Simulation summary

We ran LDA on KTlTeCl6 (I-4m2) and found that its lattice constant a is 6.905 Å, its lattice parameter c is 9.760 Å, its ρ is 4.167 g/cm3 and its average nearest-neighbour interatomic distance is 2.725 Å.
When Pb3Se2Te (C2/c) (-1.6% biaxial strain in the (100) plane) is calculated with PBE, the lattice constant a is 7.856 Å, the lattice parameter b is 13.25 Å, the lattice parameter c is 7.636 Å, the ρ is 8.012 g/cm3, the average nearest-neighbour interatomic distance is 3.104 Å and the distance from tellurium to the closest atom in its first coordination shell is 3.202 Å.
When HfTiN2 (P4/mmm) (at 7.5 GPa) is calculated with PBEsol, the lattice constant a is 3.068 Å, the lattice parameter c is 4.330 Å, the ρ is 10.36 g/cm3, the average nearest-neighbour interatomic distance is 2.165 Å, the distance from titanium to the closest atom in its first coordination shell is 2.165 Å and the largest Ti–ligand distance in the first coordination shell is 2.170 Å.
When NbZrSi2O8 (I-4m2) (+1.2% uniaxial strain along [001]) is calculated with PBEsol, the lattice constant a is 6.571 Å, the lattice parameter c is 5.989 Å, the ρ is 4.731 g/cm3, the average nearest-neighbour interatomic distance is 1.715 Å, the distance from zirconium to the closest atom in its first coordination shell is 2.130 Å and the largest Zr–ligand distance in the first coordination shell is 2.255 Å.
When GeSb2Se2Te2 (I-4m2) is calculated with r2SCAN, the lattice constant a is 5.872 Å, the lattice parameter c is 11.94 Å, the ρ is 5.882 g/cm3 and the average nearest-neighbour interatomic distance is 2.908 Å.
When CaF2 (Fm-3m) is calculated with PBEsol, the lattice constant a is 5.421 Å, the ρ is 3.256 g/cm3, the average nearest-neighbour interatomic distance is 2.347 Å and the closest interatomic contact involving calcium is 2.347 Å. When it is measured, a = 5.45 Å and the density is 3.18 g/cm³ (cubic, 293 K).
When Ti3GeO8 (P3m1) (+1% biaxial strain in the (11-20) plane) is calculated with PBEsol, the lattice constant a is 5.872 Å, the lattice parameter c is 9.657 Å, the ρ is 2.006 g/cm3, the average nearest-neighbour interatomic distance is 1.786 Å, the distance from oxygen to the closest atom in its first coordination shell is 1.760 Å and the largest O–ligand distance in the first coordination shell is 1.818 Å.
When In2GaP3 (I-4m2) is calculated with PBEsol, the lattice constant a is 4.046 Å, the lattice parameter c is 17.26 Å, the ρ is 4.612 g/cm3, the average nearest-neighbour interatomic distance is 2.460 Å, the distance from indium to the closest atom in its first coordination shell is 2.524 Å and the largest In–ligand distance in the first coordination shell is 2.531 Å.
When CsOs2O6 (Fd-3m) is calculated with r2SCAN, the lattice constant a is 10.19 Å, the ρ is 7.649 g/cm3 and the average nearest-neighbour interatomic distance is 2.055 Å. In the lab, CsOs2O6 (Fd-3m) shows a = 10.148 Å (beta-pyrochlore, cubic, 300 K, powder XRD).
We ran LDA on Al4P3As (Amm2) (-2.4% biaxial strain in the (001) plane) and found that its lattice constant a is 3.791 Å, its lattice parameter b is 7.582 Å, its lattice parameter c is 11.25 Å, its ρ is 2.833 g/cm3, its average nearest-neighbour interatomic distance is 2.349 Å and its distance from arsenic to the closest atom in its first coordination shell is 2.394 Å.
We ran PBE on SnGeN2 (Ima2) and found that its lattice constant a is 5.708 Å, its lattice parameter b is 7.811 Å, its lattice parameter c is 5.154 Å, its ρ is 6.340 g/cm3, its average nearest-neighbour interatomic distance is 1.975 Å and its distance from germanium to the closest atom in its first coordination shell is 1.845 Å.
When ZnSiO3 (Ibam) (-0.75% uniaxial strain along [100]) is calculated with PBEsol, the lattice constant a is 9.284 Å, the lattice parameter b is 10.97 Å, the lattice parameter c is 5.490 Å, the ρ is 3.360 g/cm3, the average nearest-neighbour interatomic distance is 1.688 Å and the distance from silicon to the closest atom in its first coordination shell is 1.625 Å. When unstrained ZnSiO3 (amorphous) is measured, the density is 3.86 g/cm³ (glass).
When LiIrAu (Imma) (-1.2% uniaxial strain along [100]) is calculated with PBEsol, the lattice constant a is 4.816 Å, the lattice parameter b is 5.441 Å, the lattice parameter c is 7.831 Å, the ρ is 12.82 g/cm3, the average nearest-neighbour interatomic distance is 2.661 Å and the distance from iridium to the closest atom in its first coordination shell is 2.408 Å.
When SnIn2S2Te2 (I-4m2) is calculated with PBE, the lattice constant a is 6.110 Å, the lattice parameter c is 10.54 Å, the ρ is 5.635 g/cm3 and the average nearest-neighbour interatomic distance is 2.713 Å.
We ran PBEsol on Zn2SSe (P3m1) and found that its lattice constant a is 3.881 Å, its lattice parameter c is 25.51 Å, its ρ is 4.825 g/cm3, its average nearest-neighbour interatomic distance is 2.356 Å and its closest interatomic contact involving zinc is 2.320 Å.
We ran PBEsol on In3AlGaAs5 (Cm) (+1% uniaxial strain along [010]) and found that its lattice constant a is 21.70 Å, its lattice parameter b is 4.223 Å, its lattice parameter c is 5.888 Å, its ρ is 5.217 g/cm3, its average nearest-neighbour interatomic distance is 2.513 Å and its distance from aluminum to the closest atom in its first coordination shell is 2.453 Å.